* NbAsP [P2/m, no. 10], 1 + 1 superlattice: rVV10 (remark: doubtful: it includes the strain energy of another functional's geometry) E_form -0.50 eV atom⁻¹
* NaAgCdSeS [P3m1, no. 156], 2 + 2 superlattice: DFT-r2SCAN E_form -0.74 eV atom⁻¹
* zircon-type scandium phosphate: DFT-r2SCAN E_form -3.22 eV atom⁻¹
* TiCo2Al2 intermetallic [R3m, no. 160]: optPBE-vdW (remark: doubtful: it includes the strain energy of another functional's geometry) E_form -0.18 eV atom⁻¹
* ordered Zr0.5Ti0.5MnCo [Imm2, no. 44], 1 + 1 superlattice: DFT-r2SCAN (remark: doubtful: it relaxed to a cell whose proportions differ from the given one's by over 8%) E_form -0.28 eV atom⁻¹
* iridium germanide IrGe [P63/mmc, no. 194]: optB88-vdW (remark: doubtful: it includes the strain energy of another functional's geometry) E_form -0.23 eV atom⁻¹; vs observed: IrGe (Pnma): formation enthalpy = -66.2 kJ/mol (by direct synthesis calorimetry)
* L21 TaCo2Al: DFT-PBEsol E_form -0.48 eV atom⁻¹
* CoNiFeCu intermetallic [Pmn21, no. 31], 2 + 2 superlattice: DFT-PBEsol E_form 0.08 eV atom⁻¹
* TiAuGeSi [P4/nmm, no. 129]: DFT-r2SCAN E_form -0.22 eV atom⁻¹
* ordered Sr0.5Ca0.5AgP [P-3m1, no. 164]: DFT-HSE06 E_form -0.81 eV atom⁻¹
* cadmium indium bismuth selenide CdInBiSe [R3m, no. 160]: DFT-r2SCAN E_form -0.36 eV atom⁻¹
* La2VWN4 [P4/mmm], 1 + 1 superlattice: DFT-r2SCAN E_form -1.27 eV atom⁻¹